Simulation summary

Crystal	Space group	System	Theory	Result	experiment
alpha-Zn$_{3}$V$_{2}$O$_{8}$	-	-	revPBE0	theoretical maximum bandgap in the neighbourhood of the Fermi energy 5.302 eV; theoretical HOMO-LUMO energy gap ΔE$_{HL}$ 5.302 eV	band gap 2.96 eV (powder, UV-vis absorption edge with integrating sphere)
In$_{2}$GaAl$_{2}$As$_{5}$	#119	-	HSE	theoretical maximum bandgap in the neighbourhood of the Fermi energy 1.287 eV; theoretical HOMO-LUMO energy gap ΔE$_{HL}$ 1.287 eV	-
Ba3HfFe2O9	P-3m1	neutral Ba vacancy (site 2 of 2), 30-atom cell	HSE	theoretical maximum bandgap in the neighbourhood of the Fermi energy 0.614 eV; theoretical HOMO-LUMO energy gap ΔE$_{HL}$ 0.614 eV; net spin magnetization integrated over the cell 14 μ_B; max. atomic spin moment m$_{s}$ 3.539 μ_B	-
ZnTe	#181	Be-on-Zn substitution ($\mathrm{Be_{Zn}}$), on 1 of 12 sublattice sites	DD-r2SCANH	theoretical maximum bandgap in the neighbourhood of the Fermi energy 1.538 eV; theoretical HOMO-LUMO energy gap ΔE$_{HL}$ 1.538 eV	undoped ZnTe (F-43m): band gap 2.3 eV (bulk)
Mg3BN3	P4/mmm	neutral Mg vacancy (4-fold site), 56-atom cell	r²SCAN	theoretical maximum bandgap in the neighbourhood of the Fermi energy 0.233 eV; theoretical HOMO-LUMO energy gap ΔE$_{HL}$ 0.000 eV	-
AcOBr	P4/nmm	neutral Br vacancy, 24-atom cell	GGA-PBEsol	theoretical maximum bandgap in the neighbourhood of the Fermi energy 3.046 eV; theoretical HOMO-LUMO energy gap ΔE$_{HL}$ 0.320 eV	-
K$_{2}$WO$_{3}$S	#2	-	ωB97X	theoretical maximum bandgap in the neighbourhood of the Fermi energy 9.760 eV; theoretical HOMO-LUMO energy gap ΔE$_{HL}$ 9.760 eV	-
KNaPdSe$_{2}$	#36	Fe-on-Pd substitution ($\mathrm{Fe_{Pd}}$), on 1 of 6 sublattice sites	PBE0	theoretical maximum bandgap in the neighbourhood of the Fermi energy 2.170 eV; theoretical HOMO-LUMO energy gap ΔE$_{HL}$ 2.170 eV; net spin magnetization integrated over the cell 4 μ_B; max. atomic spin moment m$_{s}$ 3.579 μ_B	-